DFT results

compound; space group; case; theory; remark; result
MgIn2Se4; I-4; -; DFT-r2SCAN; -; net magnetic moment 0.00 μB per atom
tetragonal Y₂Rh₂In; P4/mbm; -; DFT-r2SCAN; -; net magnetic moment 0.00 μB per atom
MgMo4B4; P-4m2; (001) surface; r²SCAN+rVV10; -; surface energy 1.90 J/m²
monoclinic Na₂DyCl₅; P2₁/c; -; r²SCAN+rVV10; 4f levels left out; calculated band gap 5.63 eV
(111) silicon face of cubic SiC functionalized with one-third of a monolayer each of fluorine, hydrogen and NH₂ groups; -; -; LDA; -; "grafting energy -0.601 eV per site; ionisation potential 5.55 eV; electron affinity 4.24 eV"
β-cuprous azide; -; -; r²SCAN+rVV10; -; volume 11.7 Å³ per atom
InAs on Ga2In2PAs3 at +0.25% strain, cation first; -; -; r²SCAN; positive if it keeps its carrier in the second material; "valence band offset -0.212 eV; conduction band offset -0.248 eV"
triclinic Li₃SrAlO₄; P1; -; an estimate of Ce³⁺'s light (PBEsol ΔSCF and a learned potential's force constants, scaled to measurement); -; estimated energy of Ce³⁺'s 5d-4f emission 2.71 eV